[hybrid DFT (HSE06)] cubic AlNiGe (No. 216): energy of formation = -0.5 eV per atom
[DFT-PBEsol] tetragonal Ru8Zr (No. 139): density of states within about 0.2 eV of the Fermi level = 1.095 states/eV per atom
[PET-OMat-S (machine-learned potential)] hexagonal NiY2Ge3 (No. 191): bulk modulus = 90 GPa
[DFT (r2SCAN)] θ-Al2O3 (C2/m), +3.6% uniaxial strain along [100]: volume = 10 Å³ per atom [experiment: unstrained Al2O3 (C2/m): volume = 9.37 Å³/atom (diffraction)]
[rev-vdW-DF2] orthorhombic C2N2Te2 (No. 19), at p = 4 GPa: volume = 20 Å³ per atom
[PET-OMat-S (machine-learned potential)] tetragonal ordered LaPt2Ga0.5Al1.5 (No. 115): volume = 20 Å³ per atom
[DFT-PBEsol] tetragonal Cu2BaO2 (No. 141): volume = 16 Å³ per atom [experiment: volume = 16.48 Å³/atom (diffraction)]
[hybrid DFT (HSE06)] monoclinic AuAgCaGeS4 (No. 5) (remark: doubtful: it includes the strain energy of another functional's geometry): energy of formation = -0.7 eV per atom